First-principles data

crystal & symmetry & case & theory & result & measured \\
\hline
SnZnLi$_2$Se$_4$ & I-4 & (001) biaxial strain, ε = +2% & PBE & hole effective mass (harmonic mean over directions) 0.434 m₀; strain energy 1.952 meV atom⁻¹; average in-plane normal stress (+ tensile, − compressive) 0.638 GPa & - \\
SnZrO3 & Pm-3m & - & MACE-MPA-0 (machine-learned potential) & atomic volume 14.7 Å3/atom & - \\
antifluorite Na$_2$Se & - & [001] axis strained uniaxially by -1% & MS2 & atomic volume 25.7 Å3/atom & unstrained Na2Se (Fm-3m): volume 26.31 Å³/atom (diffraction) \\
Pd$_2$LiSi & Fm-3m & - & rSCAN & electronic density of states near the Fermi level (within about 0.2 eV) 0.398 states/eV per atom; mean Fermi velocity ⟨v$_F$⟩ 8.122 10⁵ m/s & - \\
NbIr$_2$RuO$_8$ & Cmm2 & - & LAK & total magnetic moment per atom 0.08 μB per atom & - \\
HfCo$_5$La$_3$O$_{14}$ & P1 & - & PBE+U & largest on-site spin moment 3.010 μ_B & - \\
LiInO2 & I41/amd & +2% uniaxial strain along [001], other dimensions held & PBE & strain energy 1.203 meV atom⁻¹; stress along the uniaxial loading direction (positive for tension) 1.581 GPa & - \\
Hg$_3$CdS$_2$Se$_2$ & P3m1 & - & PBEsol & E$_{form}$ -0.28 eV atom⁻¹ & - \\
Eu$_3$SrGe$_6$Si$_2$ & C2 & - & PBE+U & largest on-site spin moment 6.750 μ_B & - \\
Sn$_5$SeTe$_4$ & C2/m & - & revPBE & atomic volume 32.9 Å3/atom & - \\
NiPdSi$_2$ & P4mm & at p = 3 GPa & PBEsol & a 3.200 angstrom; length of lattice vector c 4.881 angstrom; ρ 7.354 g cm⁻³; average distance from each atom to its closest neighbor 2.352 angstrom; minimum first-shell distance around Ni 2.302 angstrom; longest Ni–X distance (X = first-shell neighbor) 2.765 angstrom & - \\
SnPbO$_3$ & Amm2 & (010) biaxial strain, ε = +1.5% & PBE & lowest optical phonon frequency at Γ (imaginary shown as negative) -66.32 cm-1 & - \\